{"formula": "LiTaWO₆", "sg": "Cmm2, orthorhombic", "xc": "r2SCAN", "computed least direct gap [eV]": 2.95}
{"formula": "Sr₃LaP₃", "sg": "Cc, monoclinic", "xc": "HSE06", "computed least direct gap [eV]": 1.78}
{"formula": "KClO₂", "sg": "Cmcm, orthorhombic", "xc": "HSE06", "computed least direct gap [eV]": 4.73}
{"formula": "CrSO₄", "sg": "C2/c, monoclinic", "xc": "r2SCAN+rVV10", "computed least direct gap [eV]": 1.51}
{"formula": "Hg3Te2Br2", "sg": "R32", "observed": "Hg3Te2Br2 (I213): band gap = 2.5 eV", "xc": "HSE06", "computed least direct gap [eV]": 2.77}
{"formula": "Li₂Se", "sg": "P6₃mc, hexagonal", "xc": "HSE06", "computed least direct gap [eV]": 4.09}
{"formula": "Hg2O", "sg": "P21/c", "xc": "HSE06", "computed least direct gap [eV]": 0.95}
{"formula": "As₂S₃", "sg": "P6₃cm, hexagonal", "observed": "As2S3 (phase not stated): smallest direct gap = 2.9 eV (single crystal, optical absorption and reflectivity)", "xc": "r2SCAN+rVV10", "computed least direct gap [eV]": 2.26}
{"formula": "double perovskite Cs₂CuSbCl₆", "xc": "HSE06", "computed least direct gap [eV]": 2.98, "density [g/cm³]": 3.82, "energy above competing phases [meV/atom]": 43}
{"formula": "LaCrO₄", "sg": "P2₁/c, monoclinic", "xc": "HSE06", "computed least direct gap [eV]": 2.40}
{"formula": "Na₂S", "sg": "P6̄2m, hexagonal", "xc": "r2SCAN", "computed least direct gap [eV]": 2.65}
{"formula": "LuBiSe₃", "sg": "P2₁/m, monoclinic", "xc": "HSE06", "computed least direct gap [eV]": 2.15}